DFT results

Crystal; Symmetry; Case; Method; Remark; Result; experiment
tetragonal InAgTe2; I-42d; -; DFT (r2SCAN); -; "e-ph coupling parameter for 0.1 doped holes per atom using the r²SCAN functional 0.26; r2SCAN ωln for hole doping of 0.1 per atom 5.5 meV; anisotropic Tc at a doping of 0.1 holes per atom (r2SCAN) 0.0 K; superconducting Tc at 0.1 holes/atom (r2SCAN) 0.0 K"; -
orthorhombic Nb2BaO6; C2221; -; DFT (r2SCAN); -; "BTE-calculated LTC along the a axis at 300 K using r2SCAN 2.25 W/(m K); lattice thermal conductivity along the b axis at 300 K (BTE, r2SCAN) 1.82 W/(m K); c-axis κ_lat at 300 K from first-principles Boltzmann transport (r²SCAN) 1.77 W/(m K); thermal-conductivity-weighted median phonon mean free path at 300 K from r2SCAN BTE calculations 13.0 nm; isotopically pure average lattice thermal conductivity at 300 K (r2SCAN, BTE) 1.95 W/(m K); τ_4ph⁻¹/τ_tot⁻¹ for heat-carrying modes (r2SCAN-BTE, T = 300 K) 11.2 %"; -
CaBi2; Cmcm; -; r²SCAN+rVV10; -; "volumetric mass density 8.30 g cm⁻³; energy relative to competing phases -15 meV/atom; energy of cohesion 3.08 eV/atom; DOS(EF) 0.29 per eV per atom"; -
rhombohedral Ga3O7As; R3m; (11-23) surface plane; r²SCAN+rVV10; may be polar; surface energy 1.6 J/m²; -
orthorhombic FeSbO4; Cmmm; -; r²SCAN+U; -; "volumetric mass density 6.01 g cm⁻³; energy relative to competing phases -75 meV/atom"; FeSbO4 (rutile, P42/mnm): density = 6 g/cm³ (powder)
tetragonal GeVO4; I41/amd; -; hybrid DFT (HSE06); with a line 82% as strong at 363 cm⁻¹; ω of the strongest Raman mode in HSE06 166 cm^-1; -
Sc4PSe3; Cmmm; -; DFT-PBEsol; -; "volumetric mass density 4.81 g cm⁻³; energy relative to competing phases 8 meV/atom; DOS(EF) 0.47 per eV per atom"; -
ZnGa4Sb4Te; R3m; temperature: 300, grain: 20; r²SCAN+rVV10; -; "lattice thermal conductivity along the most conductive direction at 300 K (BTE, r2SCAN) 19.17 W/(m K); isotopically pure average lattice thermal conductivity at 300 K (r2SCAN, BTE) 18.35 W/(m K); τ_4ph⁻¹/τ_tot⁻¹ for heat-carrying modes (r2SCAN-BTE, T = 300 K) 16.6 %; thermal-conductivity-weighted median phonon mean free path at 300 K from r2SCAN BTE calculations 159.7 nm; BTE-calculated LTC along the a axis at 300 K using r2SCAN 19.17 W/(m K); lattice thermal conductivity along the b axis at 300 K (BTE, r2SCAN) 19.17 W/(m K)"; -
hexagonal Ag5Mg; P-62m; -; DFT (r2SCAN); -; bulk modulus K 93 GPa; -
cubic ordered Hg0.25Cd0.75S; P-43m; -; r²SCAN+rVV10; -; "volumetric mass density 5.50 g cm⁻³; energy relative to competing phases 15 meV/atom; energy of cohesion 2.75 eV/atom"; -
tetragonal SnInAgSe4; I-4; -; DFT (r2SCAN); -; r2SCAN-calculated ε_inf 7.43; -
cubic HfAu3Te4; P-43m; -; Boltzmann equation in the hybrid HSE06; "without scattering by electrons; metallic, and in good metals electrons carry most of the heat; the lattice part leaves out scattering by electrons, so may be too high"; "κL anisotropy (max/min) at 300 K from the HSE06 phonon BTE 1.00; smallest eigenvalue of κ_lat (HSE06, phonon BTE, T = 300 K) 1.46 W/(m K); HSE06 lattice thermal conductivity κ_lat at 300 K, averaged over x, y and z 1.46 W/(m K)"; -
CdGaO(BO3); Ccc2; -; DFT (r2SCAN); -; net magnetization 0.0 Bohr magnetons per atom; -
rhombohedral AlFe3Er2; R-3m; -; DFT (r2SCAN); 4f moments left out; "largest site-resolved magnetic moment 2.51 μ_B; magnetization 0.00 T; Fermi-level spin polarization magnitude 0.00 %; magnetic energy difference ΔE = E_other − EFM (lowest-energy other order) -83 meV per magnetic atom"; -
monoclinic ReCs2F7; C2/c; -; DFT (r2SCAN); the magnetic order is undecided; net magnetization 0.2 Bohr magnetons per atom; -
Ni2B; Pnma; (112) surface, no spin; DFT (r2SCAN); -; surface energy 2.3 J/m²; -
rhombohedral MnMgF6; R-3; -; Meep, on r²SCAN+U with the gap of HSE06; -; "wire grid polarizer contrast ratio at 248 nm 0.0 dB; wire-grid transmittance T at λ = 248 nm 99 %"; -
tetragonal GaHg2AgSe4; I-42m; -; hybrid DFT (HSE06); -; mean atomic volume 27 A^3/atom; -
triclinic Al11Tc4; P-1; (110) surface plane; DFT (r2SCAN); -; work function φ 4.1 eV; -
triclinic Ti6BaO13; P-1; -; r²SCANh, of the electrons alone, at long wavelengths; -; "birefringence δ 0.081; refractive index 2.289"; -
NbPS; Immm; -; DFT (r2SCAN); -; mean atomic volume 16 A^3/atom; volume = 16.08 Å³/atom (diffraction)
TiTa3; Fm-3m; -; DFT (r2SCAN); -; "shear modulus 44 GPa; Young modulus 122 GPa"; -
rhombohedral Ga3Te; R-3m; -; DFT-PBEsol; -; "volumetric mass density 6.40 g cm⁻³; energy relative to competing phases 122 meV/atom; DOS(EF) 0.39 per eV per atom"; -
triclinic Zn2PO5H; P-1; -; DD-r²SCANH with spin-orbit coupling; -; theoretical bandgap energy 7.4 eV; -